When Ni3Ga4B3O15 [P1] is calculated with PBE+U, the cell length a is 7.195 Å, the lattice parameter b is 7.227 Å and the c-axis length is 7.245 Å.
We ran LDA on SiVZr [P4/nmm, tetragonal] ([001]–[100] shear strain: +1.5%) and found that its calculated band-gap energy is 0.00 eV.
We ran PBEsol on ordered ScGa₀.₅Al₀.₅O₃ [R3, rhombohedral] and found that its calculated band-gap energy is 4.76 eV.
We ran r2SCAN on MoPt2-type Pt₂V ((100) in-plane biaxial strain of +1.2%) and found that its V/N is 14.7 Å^3/atom. Experimentally, unstrained Pt2V (Immm) has a volume of 14.39 Å³/atom (diffraction).
We ran rev-vdW-DF2 on AlBN₂ [P3m1, trigonal] (at a pressure of 6 GPa) and found that its volume change is -2.578 %.
When CuPt-ordered InGaP2 [R3m] (+2% biaxial strain in the (0001) plane) is calculated with LDA, the calculated minimum direct energy gap is 0.502 eV. Experiment gives unstrained Ga0.5In0.5P (CuPt-ordered, R3m) a band gap of 1.85 eV (298 K, ordered alloy, smallest gap observed).
We ran PBEsol on C15 Zn₂Zr [Fd-3m, cubic] and found that its V/N is 16.1 Å^3/atom. Experiment gives it a volume of 16.86 Å³/atom (diffraction).
We ran SevenNet-l3i5 (machine-learned potential) on O₆SnSr₂Ti [I4/m, tetragonal] and found that its E_f is -2.68 eV/atom.
When CHf₂N₃Ta₂ [P-6m2, hexagonal] is calculated with PET-OMAD-S (machine-learned potential), the bulk modulus B0 is 282 GPa.
We ran HSE06@PBE on a two-dimensional crystal of ordered Sb₂Se₁.₅Te₁.₅ (isotropic in-plane strain of +1.5%) and found that its calculated minimum direct energy gap is 0.881 eV.
We ran PET-OMat-S (machine-learned potential) on BiSn [I-4m2, tetragonal] ((100) in-plane biaxial strain of +2.4%) and found that its V/N is 32.2 Å^3/atom.
When InO₃Sc [P6₃/mmc, hexagonal] is calculated with PET-OMAD-S (machine-learned potential), the V/N is 12.7 Å^3/atom.
When TaSbO5 [I4mm] (at 4.5 GPa) is calculated with PBE, the volume change is -3.686 %.
We ran HSE06 on HfZrO4 [I-4m2] and found that its calculated minimum direct energy gap is 5.905 eV.
We ran r2SCAN on PbCdS2 [I4/mcm] (at 6 GPa) and found that its calculated minimum direct energy gap is 0.186 eV.
When AlH₂ScTe₂ [Pmm2, orthorhombic] is calculated with LDA, the V/N is 16.7 Å^3/atom.
We ran PBEsol on beta-As₂Ni and found that its V/N is 16.0 Å^3/atom. When As2Ni (Pnnm) is measured, the volume is 16.29 Å³/atom (diffraction).
We ran SevenNet-0 (machine-learned potential) on NaLaTi2O6 [I-42m] (remark: without LO-TO splitting) and found that its ω_max(Γ) is 779 cm^-1.
We ran HSE06@PBE on S₂SnZn [P-6m2, hexagonal] and found that its calculated minimum direct energy gap is 2.209 eV.
We ran SevenNet-0 (machine-learned potential) on BiRuY [F-43m, cubic] and found that its V/N is 24.3 Å^3/atom.
We ran PBEsol on cubic O₃PbTi [Pm-3m, cubic] (remark: doubtful) and found that its electron effective mass is 0.65 m0.
When MgCdZn2S4 [Pm] is calculated with GLLB-SC (remark: doubtful), the hole conductivity effective mass (directional harmonic mean) is 0.512 m0.
When CaPd₅ [P6/mmm, hexagonal] ((0001) in-plane biaxial strain of +1.6%) is calculated with PBEsol, the N(E) within ~0.2 eV of EF is 0.859 states/eV per atom, the E_strained − E_unstrained is 5.902 meV/atom and the direction-averaged in-plane stress σip (positive for tension) is 3.346 GPa.
We ran PBE on w-BN [P63mc] (-3% biaxial strain in the (10-10) plane) and found that its V/N is 5.6 Å^3/atom. Experimentally, unstrained BN (F-43m) has a volume of 5.91 Å³/atom (diffraction).
We ran PBE on GdAgPb [P63/mmc] and found that its V/N is 25.5 Å^3/atom.
We ran PBE on W3MoO12 [Pmm2] (-1.2% uniaxial strain along [010]) and found that its V/N is 14.3 Å^3/atom.
When BaCuPbO4 [I4mm] is calculated with PBEsol, the E_f is -1.32 eV/atom.
We ran LDA on TiPt3SSe7 [Pm] (+0.8% uniaxial strain along [010]) and found that its N(E) within ~0.4 eV of EF is 0.236 states/eV per atom.
When ordered Al₀.₂₅In₀.₂₅Ga₀.₅Sb [P222, orthorhombic] is calculated with LDA (remark: doubtful), the N(E) within ~0.2 eV of EF is 0.395 states/eV per atom.
When BaO₃Ti [Pm-3m, cubic] (in the unit cell of SrTiO₃) is calculated with GW (G0W0 from LDA), the calculated band-gap energy is 3.23 eV. In the lab, unstrained BaO3Ti (Pm-3m) shows a band gap of 3.41 eV (thermal gap from high-temperature equilibrium conductivity (above 600 C), conductivity minimum vs PO2).
When CHg₂OSr [P3m1, trigonal] is calculated with PBE (remark: doubtful: it includes the strain energy of another functional's geometry), the E_f is -0.08 eV/atom.
When HfO₄Sn [I-4, tetragonal] is calculated with PBE, the V/N is 29.7 Å^3/atom.